Calculated properties

As measured, SrAlSiH (P3m1) has an optical gap of 0.63 eV (at an unstated temperature, by optical absorption). hybrid DFT (HSE06) predicts that SrAlSiH (P3m1) has a calculated band gap Eg of 1.15 eV.
In the lab, Tb2O2Te (I4/mmm) shows a volume of 19.32 Å³/atom (diffraction). DFT (PBE) predicts that tetragonal Tb2O2Te (I4/mmm, no. 139) has an atomic volume of 19.7 Å3/atom.
r2SCAN+rVV10 gives hexagonal Zr2Cs3I9 (P6_3/mmc, no. 194) a net magnetization of 0.00 μ_B/atom.
r2SCAN+rVV10 predicts that tetragonal U2O2Te (I4/mmm, no. 139) has a calculated band gap Eg of 0.27 eV.
r2SCAN+rVV10 gives RbTaSe3 (Cmc21) a mass per unit volume of 5.88 g/cm³, a decomposition energy (negative if stable) of -17 meV/atom and a cohesive energy Ec of 4.58 eV/atom.
DFT (PBE) predicts that monoclinic MnCoY2O6 (P2_1/c, no. 14) has a mass per unit volume of 5.82 g/cm³, a decomposition energy (negative if stable) of 33 meV/atom and a cohesive energy Ec of 6.08 eV/atom.
Measurements on CdBiO2Cl (P21/m) find a volume of 18.65 Å³/atom (293 K, diffraction). r2SCAN+rVV10 gives monoclinic CdBiO2Cl (P2_1/m, no. 11) an atomic volume of 18.6 Å3/atom.
r2SCAN+U gives hexagonal CrPt2NaO6 (P6_3/mcm, no. 193) an atomic volume of 13.9 Å3/atom.
DFT (r2SCAN) gives cubic Fe2PbNaO6 (Fm-3m, no. 225) a net magnetization of 0.71 μ_B/atom.
r2SCAN+rVV10 predicts that hexagonal ThNa3Cl7 (P6_3mc, no. 186) has an atomic volume of 25.0 Å3/atom.
DFT (r2SCAN) predicts that orthorhombic Mn3B2O6 (Pnnm, no. 58) has a largest atomic magnetic moment of 4.20 μ_B, a saturation magnetisation μ_0M_s of 0.00 T and an energy change from FM to the most stable non-FM ordering of -35 meV per magnetic atom.
DFT (r2SCAN) predicts that monoclinic In2PdNi (C2/m, no. 12) has a mass per unit volume of 9.20 g/cm³, a decomposition energy (negative if stable) of 47 meV/atom, a cohesive energy Ec of 3.74 eV/atom and a N(EF) of 0.41 per eV per atom.
Measurements on Cs2PdI2Br4 (I4/mmm) find a volume of 36.38 Å³/atom (diffraction). DFT (LDA) gives Cs2PdI2Br4 (I4/mmm) (compare: structure) a volume in the local-density approximation of 31.96 Å3/atom and a LDA formation energy of -0.994 eV/atom.
DFT (r2SCAN) gives monoclinic NpLiO4 (C2/m, no. 12) (spin polarization neglected) a formation energy per atom of -2.57 eV/atom.
r2SCAN+U gives monoclinic V2Li3O5 (P2_1/m, no. 11) an energy change from FM to the most stable non-FM ordering of -35 meV per magnetic atom.
hybrid DFT (HSE06) gives TlCaIBr2 (Pnma) a calculated Eg^dir of 4.41 eV.